Calculated properties

1T-PdTe<sub>2</sub>, -2.25% uniaxial strain along [0001]
functional: AM05
remark: doubtful: the differences between the cells may be largely numerical noise or rounding; without LO-TO splitting
top zone-centre optical mode: 177 cm⁻¹

BaSrCu3O5 (space group Amm2), -1% biaxial strain in the (001) plane
functional: DFT-PBEsol
remark: without LO-TO splitting
top zone-centre optical mode: 586 cm⁻¹

Na2Li4PSb (space group Pmm2)
functional: PBEsol+D4
remark: doubtful: it relaxed to a cell whose proportions differ from the given one's by over 8%; without LO-TO splitting
top zone-centre optical mode: 452 cm⁻¹

LaRu<sub>2</sub>Si<sub>2</sub>N (space group I4/mmm, No. 139), +3% uniaxial strain along [110]
functional: DFT-HSE06
remark: without LO-TO splitting
top zone-centre optical mode: 997 cm⁻¹

ScMoC<sub>2</sub> (space group P6<sub>3</sub>/mmc, No. 194)
functional: DFT-PBEsol
remark: without LO-TO splitting
top zone-centre optical mode: 650 cm⁻¹

Cs2Y2S3Te (space group P3m1), -1.5% biaxial strain in the (0001) plane
functional: DFT-PBEsol
remark: without LO-TO splitting
top zone-centre optical mode: 290 cm⁻¹

Ag<sub>2</sub>CdPbS<sub>2</sub>Se<sub>2</sub> (space group Fmm2, No. 42)
functional: DFT-r2SCAN
remark: without LO-TO splitting
top zone-centre optical mode: 267 cm⁻¹

K<sub>2</sub>NbF<sub>4</sub> (space group I4/mmm, No. 139)
functional: DFT-PBEsol
remark: without LO-TO splitting
top zone-centre optical mode: 514 cm⁻¹

VGeP (space group I4mm, No. 107)
functional: DFT-HSE06
remark: without LO-TO splitting
top zone-centre optical mode: 357 cm⁻¹

Ta<sub>4</sub>NiPd<sub>5</sub> (space group Cmmm, No. 65)
functional: DFT-r2SCAN
remark: without LO-TO splitting
top zone-centre optical mode: 203 cm⁻¹

In<sub>2</sub>AlGa<sub>3</sub>N<sub>6</sub> (space group P1, No. 1)
functional: GFN1-xTB (tight binding)
remark: without LO-TO splitting
top zone-centre optical mode: 509 cm⁻¹

LaCo<sub>2</sub>SiGe (space group I4mm, No. 107)
functional: DFT-r2SCAN
remark: without LO-TO splitting
top zone-centre optical mode: 380 cm⁻¹

hexagonal NbB<sub>2</sub>, +1.2% shear strain between [11-20] and [0001]
functional: DFT-HSE06
remark: without LO-TO splitting
top zone-centre optical mode: 817 cm⁻¹

CaMoO<sub>4</sub> (space group P4/nbm, No. 125)
functional: DFT-PBEsol
remark: without LO-TO splitting
top zone-centre optical mode: 864 cm⁻¹
lab value: CaMoO4 (scheelite, I41/a): highest zone-centre phonon 880 cm⁻¹ (powder, Raman)

Ti<sub>2</sub>WCu (space group P4/mmm, No. 123)
functional: EAM (force field)
remark: doubtful: it relaxed to a cell whose proportions differ from the given one's by over 8%; without LO-TO splitting
top zone-centre optical mode: 255 cm⁻¹

In<sub>4</sub>GaPAs<sub>4</sub> (space group R3m, No. 160)
functional: PET-OMat-S (machine-learned potential)
remark: without LO-TO splitting
top zone-centre optical mode: 324 cm⁻¹

In<sub>6</sub>SbPTe<sub>4</sub> (space group C2/m, No. 12)
functional: SevenNet-l3i5 (machine-learned potential)
remark: without LO-TO splitting
top zone-centre optical mode: 184 cm⁻¹

MgTe (space group R-3m), +1% biaxial strain in the (0001) plane
functional: DFT (LDA)
remark: without LO-TO splitting
top zone-centre optical mode: 260 cm⁻¹

Sc<sub>3</sub>Te<sub>2</sub>Se (space group P-3m1, No. 164)
functional: DFT-HSE06
remark: without LO-TO splitting
top zone-centre optical mode: 248 cm⁻¹

1T-TaS<sub>2</sub>, +3.6% uniaxial strain along [11-20], other dimensions held
functional: rVV10
remark: without LO-TO splitting
top zone-centre optical mode: 351 cm⁻¹
lab value: unstrained TaS2 (2H, P63/mmc): highest zone-centre phonon 404 cm⁻¹ (single crystal, 300 K, Raman spectroscopy)

CuNbO<sub>3</sub> (space group C2/m, No. 12), +2% biaxial strain in the (001) plane
functional: MACE-MPA-0+D3(BJ) (machine-learned potential)
remark: without LO-TO splitting
top zone-centre optical mode: 855 cm⁻¹

pilsenite (Bi<sub>4</sub>Te<sub>3</sub>)
functional: DFT-r2SCAN
remark: without LO-TO splitting
top zone-centre optical mode: 138 cm⁻¹
lab value: Bi4Te3 (R-3m): highest zone-centre phonon 132.2 cm⁻¹ (film, 50 nm, Raman)

Cu5Si (space group P-62m)
functional: DFT-PBEsol
remark: without LO-TO splitting
top zone-centre optical mode: 298 cm⁻¹

Y2Sc3In2N7 (space group R3m), -4.5% biaxial strain in the (0001) plane
functional: DFT-PBEsol
remark: without LO-TO splitting
top zone-centre optical mode: 655 cm⁻¹

HfPtAgCu (space group I-4m2, No. 119)
functional: DFT-PBEsol
remark: without LO-TO splitting
top zone-centre optical mode: 176 cm⁻¹

PrNiSi (space group P4/nmm, No. 129)
functional: SevenNet-0 (machine-learned potential)
remark: without LO-TO splitting
top zone-centre optical mode: 304 cm⁻¹

Ag<sub>2</sub>CdSiS<sub>3</sub>Se (space group Cm, No. 8)
functional: DFT-r2SCAN
remark: without LO-TO splitting
top zone-centre optical mode: 499 cm⁻¹

V<sub>2</sub>CSn MAX phase
functional: DFT-PBEsol
remark: without LO-TO splitting
top zone-centre optical mode: 692 cm⁻¹

Ga4PAs2Sb (space group I-4), -2% uniaxial strain along [110]
functional: DFT-r2SCAN
remark: without LO-TO splitting
top zone-centre optical mode: 346 cm⁻¹

RuAgO<sub>3</sub> (space group Pmmm, No. 47)
functional: MACE-MPA-0 (machine-learned potential)
remark: without LO-TO splitting
top zone-centre optical mode: 682 cm⁻¹

Zr2NiSi (space group P21/m)
functional: MACE-MPA-0 (machine-learned potential)
remark: without LO-TO splitting
top zone-centre optical mode: 307 cm⁻¹

CdIn<sub>2</sub>SiN<sub>4</sub> (space group I-42m, No. 121)
functional: MACE-MPA-0 (machine-learned potential)
remark: without LO-TO splitting
top zone-centre optical mode: 720 cm⁻¹